crystal & symmetry & system & theory & result & experimental value \\
\hline
Ti$_2$ZnPb & P4/mmm, #123 & - & MS-B86bl & volume per atom 17.8 Å3/atom & - \\
ordered Mg$_{0.8}$Zn$_{0.2}$O & C2/m, #12 & - & DFT (r2SCAN) & formation energy from the elements -2.75 eV per atom & - \\
In4Sn & C2/m & -0.75% biaxial strain in the (001) plane & hybrid DFT (HSE06) & volume per atom 26.5 Å3/atom & - \\
MnGe & P213 & - & WC & density of states within about 0.2 eV of the Fermi energy 0.507 states/eV per atom; spin polarization around the Fermi energy -18.46 %; max. atomic spin moment m$_s$ 2.102 Bohr magnetons & ordered moment = 1.81 μB (for Mn, in a model of a helix of constant moment, at 1.8 K, by neutron diffraction, on a powder) \\
NaYSSe & R3m, #160 & - & PET-OMat-S (machine-learned potential) & lowest optical phonon frequency at Γ (imaginary shown as negative) 113.7 cm⁻¹; average κ$_L$ at 300 K 2.979 W/(m·K); phonon thermal conductivity κ$_{ph}$ in the plane normal to c at 300 K 3.865 W/(m·K); lattice contribution to the c-axis thermal conductivity at 300 K 1.209 W/(m·K); lattice thermal conductivity (κ$_{xx}$ + κ$_{yy}$ + κ$_{zz}$)/3 at 300 K with one isotope per element 3.009 W/(m·K) & - \\
Rb$_2$HgGeSe$_4$ & I-42m, #121 & - & DFT (PBEsol) & conduction-band effective mass 0.43 m_e & - \\
Ag$_5$Y & P4/mmm, #123 & - & DFT (PBEsol) & lowest optical phonon frequency at Γ (imaginary shown as negative) 72.84 cm⁻¹ & - \\
Ca$_2$MnO$_3$ & Immm, #71 & - & hybrid DFT (HSE06) & total magnetic moment per atom 0.60 μB per atom & - \\